First-principles data

Compound & Symmetry & System & Theory & Calculated band gap Eg [eV] & expt. \\
\hline
tetragonal Pd₅SiP & P4/mmm & lattice fixed to that of Ni₅SiP & BLYP & 0.0 & - \\
tetragonal Rb₂AsOF₅ & I4mm & (110) biaxial strain, ε∥ = +1%, ε⊥ = 0 & vdW-DF2 & 2.4 & - \\
trigonal Ga₃AlP₂As₂ & P3m1 & - & HSE06 hybrid DFT & 1.8 & - \\
tetragonal cadmium indium telluride & I4/m & - & HSE06 hybrid DFT & 1.3 & CdIn2Te4 (I-4): band gap 1.26 eV \\